DFT results

compound; space group; case; method; mean atomic volume [A^3/atom]; experiment
ScZrP2; R-3m; -; r2SCAN+SOC; 18.6; -
AuPdSb2; P-3m1; -; PBEsol; 21.7; -
SnBaSeTe; Pmm2; -; HSE06; 37.5; -
AlSc2N3; P-3m1; -; PET-MAD-S 1.6 (machine-learned potential); 10.3; -
Ca6Se3S2; C2/m; -; PBEsol; 25.9; -
HfVAl2; P4/mmm; -; LDA; 15.5; -
Al3Cu2Ni; P-3m1; -; PBEsol; 12.4; -
Zn2Ni2NbTi; P-3m1; -; PET-OMat-S (machine-learned potential); 13.8; -
Cs2SeN2; R-3m; -; HSE06; 32.3; -
ZnPtZr; P-62m; -; r2SCAN; 17.4; -
YSn2N3; I4/mmm; -; MS0; 14.4; -
Cu2GeSSe2; Cmc2_1; (010) biaxial strain, ε = +1.2%; r2SCAN; 20.7; -
NiSe; R-3m; -; BEEF-vdW; 19.2; NiSe (P63/mmc): volume = 15.55 Å³/atom (diffraction)
Ca5STe4; I-4m2; -; LDA; 34.9; -
Fe7ZnN2; I4/mmm; -; r2SCAN; 11.1; -
RhRbF6; R-3m; -; PET-OMat-S (machine-learned potential); 17.3; -